Simulation summary

Within r2SCAN0, zircon-type erbium(III) phosphate is found to have a lattice constant a of 6.804 Å and a c of 5.945 Å. Experimentally, ErPO4 (I41/amd) has a = 6.863, c = 6.007 Å (zircon).

Within vdW-DF-cx, α-divanadium pentoxide is found to have a lattice constant a of 3.542 Å, a lattice parameter b of 11.572 Å and a c of 4.339 Å. As measured, it has a = 3.545, b = 11.498, c = 4.345 Å (diffraction, on the paper's own axes).

orthorhombic plumbous bromide was studied in r2SCAN+rVV10, where its lattice constant a equals 8.004 Å, its lattice parameter b equals 4.725 Å and its c equals 9.581 Å. In experiments on PbBr2 (Pnma), a = 8.059, b = 4.732, c = 9.54 Å (diffraction, on the paper's own axes).

Ru2MnGe (space group Fm-3m) was studied in rev-vdW-DF2, where its lattice constant a equals 5.969 Å. When it is measured, a = 5.985 Å (L21, 298 K).

Within r2SCAN0, monoclinic lanthanum orthovanadate is found to have a lattice constant a of 6.695 Å, a lattice parameter b of 7.253 Å, a c of 8.367 Å and a crystallographic angle β of 125.76 deg. Experimentally, LaVO4 (P21/c) has b = 7.283 Å (powder XRD at ambient pressure, on the paper's own axes).

tetragonal uranium tetraboride (UB4) (space group No. 127) was studied in DFT (PBEsol), where its lattice constant a equals 6.974 Å and its c equals 3.913 Å. Experiment gives UB4 (P4/mbm) a = 7.075, c = 3.979 Å (UB4 type, X-ray diffraction).

spinel CdSc2S4 was studied in SCAN, where its lattice constant a equals 10.751 Å. Experimentally, it has a = 10.733 Å (spinel).

Within HSE06 hybrid DFT, α-tin(II) oxide is found to have a lattice constant a of 3.800 Å and a c of 5.021 Å. Experimentally, it has a = 3.802, c = 4.836 Å (tetragonal).